Computed values

| Crystal | Symmetry | Case | Theory | Result | expt. |
|---|---|---|---|---|---|
| B20 PdGa | - | - | revPBE | volume per atom 15.6 Å³ per atom | volume = 14.68 Å³/atom (295 K, diffraction) |
| zircon-type yttrium chromate(V) | - | - | revPBE | ΔH_f -2.50 eV per atom | - |
| hcp scandium | - | - | vdW-DF-cx | c33 106 GPa; c44 31.7 GPa; c66 33.6 GPa | C33 = 107 GPa (295 K, measured values compiled by Hearmon), C44 = 27.7 GPa (295 K, measured values compiled by Hearmon), C66 = 29.8 GPa (hcp, 300 K) |
| chromium(III) sulphate (Cr2(SO4)3) | #148 | - | BEEF-vdW | spin magnetic moment of Cr 2.45 Bohr magnetons | - |
| Zn2MoO4(SeO3) | P21 | on the r2SCAN structure | HLE17 | calculated VBM–CBM gap 4.02 eV | - |
| Cu3N | Pm-3m | - | BEEF-vdW | cell parameter a 3.862 Å | a = 3.815 Å (D0_9) |
| millerite (NiS) | R3m | - | optB86b-vdW | volume per atom 13.6 Å³ per atom | volume = 13.96 Å³/atom (diffraction) |
| aluminum triiodide (AlI3) | #14 | - | BEEF-vdW | ΔH_f -0.69 eV per atom | formation enthalpy = -75 kcal/mol (298 K) |
| elemental silicon (Si) | - | - | SCAN | isotropic shear modulus 70.7 GPa; isotropic Young's modulus 172 GPa; orientation-averaged Poisson's ratio 0.214; c11 172 GPa; c12 64.0 GPa; c13 64.0 GPa | shear modulus = 67 GPa (polycrystal, 298 K), Young's modulus = 160 GPa (298 K), Poisson's ratio = 0.27 (298 K), C11 = 165.7 GPa (single crystal, 298 K, adiabatic), C12 = 63.9 GPa (diamond, single crystal, pure), C13 = 67.4 GPa (single crystal, sample axes, axes 1 and 2 not cube axes, laser ultrasonics group velocity) |
| tetragonal CsAuCl3 perovskite | #139 | - | RPBE | ΔH_f -1.07 eV per atom | - |
| pyrite-type PtSb2 | Pa-3 | - | PBE+D3 | cell parameter a 6.473 Å | a = 6.44 Å (pyrite type) |
| SiB6 | Pm-3m | - | MS2 | ΔH_f 0.51 eV per atom | SiB6 (phase not stated): formation enthalpy = -117 kJ/mol |
| TlAsSe2 | #14 | - | rev-vdW-DF2 | cell parameter a 6.277 Å; b-axis lattice constant 23.803 Å; unit-cell edge length c 12.487 Å; unit cell parameter beta 108.31 degrees | - |
| Pb2VO2(SeO3)2Cl | P21 | - | rVV10 | cell parameter a 8.391 Å; b-axis lattice constant 5.367 Å; unit-cell edge length c 10.717 Å; unit cell parameter beta 111.31 degrees | a = 8.333, b = 5.317, c = 10.71 Å (single crystal, 293 K, single-crystal X-ray diffraction, on the paper's own axes) |
| tetragonal thallium monoselenide | - | - | r2SCAN+D3 | volume per atom 28.5 Å³ per atom | volume = 28.02 Å³/atom (diffraction) |
| CsBa2SnS4Cl | #14 | - | revPBE+D3 | volume per atom 30.8 Å³ per atom | volume = 30.44 Å³/atom (153 K, diffraction) |
| trippkeite (copper(II) metaarsenite) | - | - | HSE06+D3 | isotropic shear modulus 18.3 GPa; isotropic Young's modulus 47.7 GPa; orientation-averaged Poisson's ratio 0.308; c11 42.0 GPa; c12 35.9 GPa; c13 20.4 GPa | - |
| NbNi3 | Pmmn | - | r2SCAN-L | ΔH_f -0.28 eV per atom | formation enthalpy = -130 kJ/mol (give or take 0.049, by calorimetry) |
| CaFeSi2O6 | C2/c | - | revTPSS | ΔH_f -2.55 eV per atom | formation enthalpy = -2.947 eV/atom (hedenbergite, 298 K) |
| Ca5(BO3)3F | #8 | - | BLYP | ΔH_f -3.17 eV per atom | - |
| spinel cadmium thiochromite | #227 | - | vdW-DF-cx | volume per atom 18.9 Å³ per atom | volume = 19.05 Å³/atom (diffraction) |
| Hf2InC MAX phase | P63/mmc | - | r2SCANh | volume per atom 17.6 Å³ per atom | - |
| delta-TaN | Fm-3m | - | r2SCAN meta-GGA | cell parameter a 4.396 Å | a = 4.323 Å (cubic, powder) |
| ferric oxychloride (FeOCl) | #59 | - | r2SCAN+rVV10, under hydrostatic pressure | bulk modulus B 31 GPa | bulk modulus = 45 GPa (FeOCl type, 6 K, XRD equation of state) |